First-principles data

compound & symmetry & system & measured & theory & result \\
\hline
ordered Al$_{0.75}$Ga$_{0.25}$P & P-43m & (111) plane strained biaxially by +0.8% & - & HSE06@PBE & calculated bandgap energy 2.28 eV \\
CrInO$_{3}$ & Pna2$_{1}$ & alternating spin-up and spin-down (010) planes & CrInO3 (Pnma): ordered moment 2.5 μB (for Cr, 1.5 K, neutron powder diffraction) & PBE+U & largest on-site spin moment 2.959 μ_B \\
LuO$_{6}$Pb$_{2}$V & P4/mmm & - & - & r2SCAN & lattice parameter a 4.127 Å; c-axis lattice parameter 7.940 Å; ρ$_{calc}$ 9.039 g/cm^3; average nearest-neighbor distance 2.133 Å \\
ordered Mg$_{0.25}$Zn$_{0.75}$O & I-42m & (100) plane strained biaxially by -1.5% & - & rigid-ion Morse (force field) & energy relative to the unstrained structure 1.361 meV atom⁻¹; average of the two in-plane principal stresses (tension taken as positive) -1.282 GPa \\
ScAgBr4 & P2/m & -1.6% uniaxial strain along [001] & - & PBE+D3(BJ) & maximum distance from Sc to its first-shell neighbors 2.695 Å; mean strain normal to the load axis 0.357 % \\
Al$_{3}$As$_{7}$Ga$_{3}$In & Cm & - & - & PET-OMAD-S (machine-learned potential) & Debye characteristic temperature from elastic data 311.7 K \\
Si$_{2}$Sn & P3m1 & - & - & LDA & E$_{f}$ 0.15 eV per atom \\
C$_{5}$GeSn$_{6}$ & P3m1 & - & - & PBE+D3 & mean density of states in a window of roughly ±0.4 eV centred on E$_{F}$ 0.169 states/eV per atom \\
CrNb$_{2}$Si$_{6}$ & C222 & - & - & PBEsol & cell volume per atom 13.5 Å^3/atom \\
layered lithium niobite & - & - & volume 9.66 Å³/atom (diffraction) & PBEsol & cell volume per atom 9.4 Å^3/atom \\
Pt$_{7}$Si$_{4}$ & Imm2 & (100) plane strained biaxially by +1% & - & PET-OMat-S (machine-learned potential) & cell volume per atom 15.1 Å^3/atom \\
CuPt-ordered GaP$_{0.5}$As$_{0.5}$ & - & - & - & PET-OMAD-S (machine-learned potential) & energy relative to the P-4m2 ordering 1.595 meV atom⁻¹ \\
ordered In$_{0.5}$Al$_{0.5}$P$_{0.5}$As$_{0.5}$ & P3m1 & (0001) plane strained biaxially by -0.8% & - & GW (G0W0 from LDA) & calculated bandgap energy 0.86 eV \\
Al$_{3}$As$_{2}$P & P3m1 & (11-20) plane strained biaxially by +0.5% & - & HSE06@PBE & calculated min. direct gap 2.675 eV \\
NbO$_{4}$V & Cmmm & (010) plane strained biaxially by +1% & - & PET-OMat-S (machine-learned potential) & energy relative to the unstrained structure 3.656 meV atom⁻¹; average of the two in-plane principal stresses (tension taken as positive) 4.812 GPa \\
CoMnNi$_{2}$ & F-43m & lattice parameters set to PdCoNi$_{2}$ values & - & LDA & mean density of states in a window of roughly ±0.2 eV centred on E$_{F}$ 1.671 states/eV per atom; mean Fermi speed 1.322 10⁵ m/s; spin polarization P close to the Fermi level -55.80 %; largest on-site spin moment 3.140 μ_B \\
CoMo$_{2}$NiP$_{2}$ & P-62m & at 6 GPa & - & SevenNet-l3i5 (machine-learned potential) & cell volume per atom 12.0 Å^3/atom \\
NbSi$_{2}$V & Immm & - & - & PBEsol & ρ$_{calc}$ 5.894 g/cm^3; average nearest-neighbor distance 2.508 Å; lattice parameter a 3.353 Å; lattice parameter b 4.431 Å; c-axis lattice parameter 7.584 Å; average Nb-site bond length (12 nearest neighbors) 2.744 Å \\
hexagonal cadmium selenide & - & (0001) plane strained biaxially by +1.6% & unstrained CdSe (P63mc): a = 6.05 Å; unstrained CdSe (cadmoselite, wurtzite type, P63mc): density 5.66 g/cm³ (X-ray density) & PBEsol & lattice parameter a 4.377 Å; c-axis lattice parameter 6.929 Å; ρ$_{calc}$ 5.529 g/cm^3; average nearest-neighbor distance 2.649 Å; shortest Se–neighbor distance in the first coordination shell 2.649 Å; maximum distance from Se to its first-shell neighbors 2.655 Å \\
ordered MgS$_{0.25}$Te$_{0.75}$ & P-4m2 & - & - & PBE & cell volume per atom 31.2 Å^3/atom \\
delafossite-type copper tantalum nitride & - & +1.6% (10-10) biaxial strain, out-of-plane dimension fixed & - & PET-OMAD-S (machine-learned potential) & energy relative to the unstrained structure 10.28 meV atom⁻¹; average of the two in-plane principal stresses (tension taken as positive) 8.091 GPa \\
Ag$_{2}$MgS$_{4}$Si & I-4 & - & - & BLYP & incompressibility 51 GPa \\
Al$_{2}$Si$_{2}$Y & P-3m1 & - & volume 20.06 Å³/atom (diffraction) & PBE & cell volume per atom 20.1 Å^3/atom \\
Co2PtNiSi4 & Pm & - & - & PET-OMat-S (machine-learned potential) & modulus of rigidity (Hill average) 76.92 GPa; E$_{Hill}$ 201.8 GPa \\